DFT results

- Sn3S [Pmm2, #25], +3% biaxial strain parallel to (001): DFT-PBEsol strain energy 13.75 meV/atom, mean biaxial stress (tension positive) 2.763 GPa
- MgRaSbH [P3m1, #156]: DFT-r2SCAN formation energy per atom -0.85 eV atom⁻¹
- RbCsO6 [Cmmm]: MACE-MPA-0 (machine-learned potential) (remark: doubtful: it relaxed to a cell whose proportions differ from the given one's by over 8%) VRH shear modulus G 5.17 GPa, Hill-averaged Young's modulus 13.89 GPa, Voigt-Reuss-Hill Poisson ratio ν_VRH 0.342, polycrystalline longitudinal elastic wave velocity vl 2.643 km s⁻¹, transverse acoustic velocity vT in polycrystalline form 1.295 km s⁻¹, θD^el 156.6 K
- In4Al3P5Bi2 [R3m, #160]: AM05 (remark: doubtful: it includes the strain energy of another functional's geometry) formation energy per atom -0.10 eV atom⁻¹
- PbGe3Se6 [Pm, #6], shear strain of +6.75% between the [100] and [010] directions: r2SCAN+rVV10 density of electronic states g(E) within roughly 0.2 eV on either side of the Fermi level 0.306 states/eV per atom, shear stress σs 1.570 GPa
- AlMn3B4 [Pmmm, #47]: SevenNet-l3i5 (machine-learned potential) (remark: doubtful: it relaxed to a cell whose proportions differ from the given one's by over 8%) formation energy per atom -0.45 eV atom⁻¹
- ZnMnCa2O2SeS [P3m1, #156]: DFT-r2SCAN hole effective mass (harmonic mean over directions) 0.594 m₀, largest atomic spin magnetic moment 4.356 μ_B
- Ag3Ti4 [I4/mmm, #139]: EAM (force field) B0 96 GPa
- HZnOF [Pmn2_1, #31]: DFT-PBEsol volume per atom 9.0 A^3/atom [expt.: HZnOF (Pnma): volume = 9.38 Å³/atom (diffraction)]
- NaCu3Te2 [R-3m]: DFT-HSE06 (remark: doubtful: this method may have relaxed the cell to another structure than the given one) calculated smallest direct gap 1.053 eV
- InAlAsSb [P4/mmm], on the lattice of InGaAsSb: optB88-vdW density of electronic states g(E) within roughly 0.2 eV on either side of the Fermi level 0.618 states/eV per atom, average vF 6.743 10⁵ m/s
- Al2Ga2PAs3 [F-43m]: DFT-PBEsol Voigt-Reuss-Hill Poisson ratio ν_VRH 0.258, Vickers hardness (empirical model) 6.477 GPa, polycrystalline longitudinal elastic wave velocity vl 5.591 km s⁻¹, transverse acoustic velocity vT in polycrystalline form 3.192 km s⁻¹, θD^el 376.1 K
- Cd6MgSe5Te2 [R3m, #160]: WC (remark: doubtful: it includes the strain energy of another functional's geometry) formation energy per atom -0.55 eV atom⁻¹
- ZnFe2W [P4/mmm, #123]: DFT-PBEsol B0 201 GPa
- WTaAs2 [Imm2, #44]: DFT-PBEsol θD^el 393.5 K
- C5H7Br2N5 [Pnma, #62], same cell size and shape as C5H7Cl2N5: r2SCAN+D3(BJ)+SOC average electron effective mass 2.29 m₀